BiCO3 [R-3m, no. 166] | HSE06 | calculated VBM–CBM gap: 2.4 eV
Ba3Al(BO3)3 [R-3, no. 148] | r2SCAN | average QTAIM charge of Ba: 1.61 e | average QTAIM charge of Al: 2.60 e | average QTAIM charge of B: 2.40 e | average QTAIM charge of O: -1.63 e
Cs3Mg2GeBr9 [P-3m1, no. 164] | r2SCAN+rVV10 | E_f: -1.7 eV/atom
C13H7Cl3O2 [P-1] | r2SCAN+rVV10 | me* (19° from [1−1−1]): 4.9 m0 | me* (18° from [111]): 13 m0 | me* (18° from [01−1]): 41 m0
NaPbF3 [R3c, no. 161] | r2SCAN | in-plane (ab) electron effective mass: 0.73 m0 | electron m* (∥ c): 0.68 m0
BaCo4Sb2O12 [I4/m, no. 87] | r2SCAN+U | m* of holes parallel to the (001) plane: 10 m0 | effective mass of holes in the c direction: 24 m0
Ge5SbTe4 [I4/mmm, no. 139] | r2SCAN+rVV10 | Ge 4s partial density of states at the Fermi level per eV per Ge atom: 0.094 | Ge 4p partial density of states at the Fermi level per eV per Ge atom: 0.12 | Sb 5s partial density of states at the Fermi level per eV per Sb atom: 0.029 | Sb 5p partial density of states at the Fermi level per eV per Sb atom: 0.64 | Te 5s partial density of states at the Fermi level per eV per Te atom: 0.013 | Te 5p partial density of states at the Fermi level per eV per Te atom: 0.23
Mg2Pd2AgZn5 [P4/mbm] | r2SCAN | Pd 4d partial density of states at the Fermi level per eV per Pd atom: 0.13 | Ag 4d partial density of states at the Fermi level per eV per Ag atom: 0.050 | Zn 3d partial density of states at the Fermi level per eV per Zn atom: 0.006
Fr8Br4Cl3 [C2/m, no. 12] | r2SCAN+rVV10 | per-atom electron population of the occupied Br(4p) states: 5.8 | bromine 4p band centre (filled states only, Fermi level at zero): -4.44 eV | per-atom electron population of the occupied Cl(3p) states: 5.8 | chlorine 3p band centre (filled states only, Fermi level at zero): -4.65 eV
Sr2CaCl6 [P42/mnm] | r2SCAN+rVV10 shifted to the HSE06 gap | refractive index for 589 nm light polarised normal to the c axis: 1.63 | refractive index nc at 589 nm: 1.66
ScOF [Pmmn, no. 59] | r2SCAN+rVV10 | E_f: -4.1 eV/atom
Cs2CoPd2Se4 [Fmmm] | r2SCAN+rVV10 | E_above_hull: 30 meV atom⁻¹ | cohesive energy Ec: 3.71 eV/atom | ρ: 5.64 g/cc
TlSrF3 [R3c, no. 161] | r2SCAN | in-plane (ab) electron effective mass: 0.59 m0 | electron m* (∥ c): 0.55 m0
Heusler YCu2In [Fm-3m] | r2SCAN | unscreened plasma frequency: 5.08 eV | RMS Fermi velocity: 7.25 ×10⁵ m/s | ρλ: 14.6 ×10⁻¹⁶ Ω m²
Sc4InBiO [Cmcm, no. 63] | r2SCAN | per-atom electron population of the occupied Bi(6s) states: 1.6 | bismuth 6s band centre (filled states only, Fermi level at zero): -11.95 eV | per-atom electron population of the occupied Bi(6p) states: 3.9 | bismuth 6p band centre (filled states only, Fermi level at zero): -3.50 eV | per-atom electron population of the occupied O(2p) states: 4.9 | oxygen 2p band centre (filled states only, Fermi level at zero): -6.82 eV
CaYNi8C2 [P6/mmm, no. 191] | r2SCAN | average QTAIM charge of Ca: 1.29 e | average QTAIM charge of Y: 1.72 e | average QTAIM charge of Ni: -0.13 e | average QTAIM charge of C: -0.98 e
ZrBeSi [P6_3/mmc, no. 194] | r2SCAN | Fermi-level density of states: 0.14 per eV per atom
Ba2AlSbS5 [Pnma, no. 62] | HSE06 | calculated Eg^dir: 3.52 eV | calculated electronic band gap Eg with SOC included: 3.27 eV | calculated minimum direct band gap with spin-orbit coupling: 3.45 eV; vs experimental value: band gap = 2.57 eV (powder, 295 K, diffuse reflectance)
C12H30CdI10N6O6 [P-1, no. 2] | r2SCAN+rVV10 | distance between the nearest nitrogen and hydrogen atoms: 1.01 Å | distance between the nearest hydrogen and carbon atoms: 1.09 Å | distance between the nearest carbon and oxygen atoms: 1.26 Å | distance between the nearest cadmium and oxygen atoms: 2.27 Å | smallest iodine–iodine separation d_min: 2.78 Å
Cs2BaSnO4 [I-4] | HSE06 | calculated VBM–CBM gap: 4.2 eV
Cs2ReI5Br [I4mm, no. 107] | r2SCAN+rVV10 | total magnetic moment per atom: 0.0 Bohr magnetons per atom
La2Ag4In5 [Immm, no. 71] | r2SCAN | unscreened intraband plasma energy: 3.78 eV | smallest principal Drude plasma energy ħω_p: 3.18 eV | lowest plasmon frequency: 11.15 eV | Q_LSP (−ε′/ε″) at 633 nm: 0.35 | αs (opaque sample): 37 % | luminous transmittance T_lum for a 10 nm thin film: 23 %
IrSbS [Pca21] | r2SCAN | average atomic basin volume of iridium from Bader analysis: 19.0 Å³ | average atomic basin volume of antimony from Bader analysis: 19.0 Å³ | average atomic basin volume of sulfur from Bader analysis: 18.0 Å³
K2InPuO6 [Fm-3m] | r2SCAN | total magnetic moment per atom: 0.0 Bohr magnetons per atom
LaPt4Cu [P-6m2, no. 187] | r2SCAN | CIELAB lightness L*: 81 | a* (CIELAB colour): 1 | CIELAB yellow-blue coordinate b*: 2 | CIELAB chroma: 2
Ag6Au2Al [C2/m, no. 12] | r2SCAN | interband imaginary permittivity ε″ at 0.5 eV: 96 | interband imaginary permittivity ε″ at 0.75 eV: 40 | interband imaginary permittivity ε″ at 1 eV: 25 | interband imaginary permittivity ε″ at 1.25 eV: 23 | interband imaginary permittivity ε″ at 1.5 eV: 14 | interband imaginary permittivity ε″ at 2 eV: 8.5
Rb2CdVCl6 [Fm-3m, no. 225] | r2SCAN+U+rVV10 | conduction-band density-of-states effective mass: 0.72 m0 | effective density of states in the conduction band at 300 K: 1.5e+19 cm⁻³ | separation between the lowest conduction band and the next one of the same spin: 0.12 eV | hole effective mass mp*: 5.1 m0 | DOS effective mass m*_DOS (holes): 5.5 m0 | effective density of states in the valence band at 300 K: 3.2e+20 cm⁻³
Y2Rh4IrB4 [Fmmm, no. 69] | r2SCAN | elastic tensor component C44: 77.2 GPa | elastic tensor component C55: 94.9 GPa | elastic tensor component C66: 102 GPa
Ag9In2Sn [P4/mmm, no. 123] | r2SCAN | per-atom electron population of the occupied Ag(4d) states: 9.8 | silver 4d band centre (filled states only, Fermi level at zero): -5.08 eV | per-atom electron population of the occupied In(5s) states: 1.4 | indium 5s band centre (filled states only, Fermi level at zero): -5.96 eV | per-atom electron population of the occupied In(5p) states: 2.5 | indium 5p band centre (filled states only, Fermi level at zero): -3.36 eV
Fr2AmF6 [P-3m1, no. 164] | r2SCAN shifted to the HSE06 gap | threshold energy for direct absorption of 1 per micrometer: 5.75 eV | calculated optical absorption onset relative to Eg: 2.31 eV | threshold energy for direct absorption of 10 per micrometer: 5.86 eV | coefficient of direct absorption for 589 nm light: 0.00 per μm | photovoltaic efficiency limit of a 0.5 μm film from direct optical transitions: 0.2 %
Mg6ZnSn [Amm2, no. 38] | r2SCAN | volume: 21 Å³ per atom
Sr2ZnPtO6 [P2_1/c, no. 14] | r2SCAN | electronic density of states N(EF) with SO coupling: 0.25 per eV per atom